Computed values

cubic AgAuZn₂ (space group #225) by r2SCAN -> crystal density 11.65 g/cm³, formation energy ΔEcp relative to the most competing phases -5 meV/atom, N(EF) 0.23 per eV per atom
orthorhombic Hf₂Ge₃Si (space group #51) by the Boltzmann equation for a metal (r2SCAN, scaled by Ziman's formula, with PBEsol's spin-orbit correction) -> r2SCAN Ziman electron-phonon resistivity at 77 K, SOC-corrected where applicable 3.18 μΩ cm
(100) orthorhombic Ag₂SnTe₂Se surface (space group #36) by r2SCAN+rVV10 -> valence band maximum below the vacuum level 5.1 eV
GaTi4N3 (space group P63/mmc) by r2SCAN+DMFT at 600 K with no U on the anions, paramagnetic, from the conductivity under 0.5 eV -> DMFT plasma frequency from the optical conductivity below 0.5 eV 3.53 eV
hexagonal In₂Se₂S (space group #169) by r2SCAN -> shear modulus G 13 GPa, Young's modulus (Y) 33 GPa
BaSiN2 (space group Cmce) by HSE06 -> computed electronic band gap 4.1 eV; vs experiment: band gap = 4.1 eV (powder, diffuse reflectance)
orthorhombic ScGaS₃ (space group #36) by HSE06+D3 -> average volume per atom 21 Å³ per atom
rhombohedral AlSe (space group #160) by r2SCAN+rVV10 -> thermal-conductivity-weighted median phonon mean free path at room temperature from r2SCAN BTE calculations 97.5 nm, relative weight of four-phonon processes in the scattering of heat-conducting phonons at room temperature (r2SCAN Boltzmann transport) 10.2 %
tetragonal Rb₂KScF₆ by r2SCAN -> crystal density 3.38 g/cm³, formation energy ΔEcp relative to the most competing phases -14 meV/atom, atomization energy per atom 4.72 eV atom⁻¹
Fe2TiO5 (space group Cmc21) by r2SCAN -> crystal density 4.40 g/cm³, formation energy ΔEcp relative to the most competing phases 26 meV/atom, atomization energy per atom 5.79 eV atom⁻¹; vs experiment: Fe2TiO5 (pseudobrookite, Cmcm): density = 4.39 g/cm³ (calculated from unit cell, X-ray)
monoclinic MgHg₂Te₃ (space group #9) by HSE06 with spin-orbit coupling -> ΔEg (smallest vertical gap minus band gap, HSE06 with SOC) 0.00 eV, Eg(HSE06) − Eg(HSE06+SOC) 0.29 eV
monoclinic Sr₂LaBiO₆ (space group #14) by r2SCAN -> computed electronic band gap 2.5 eV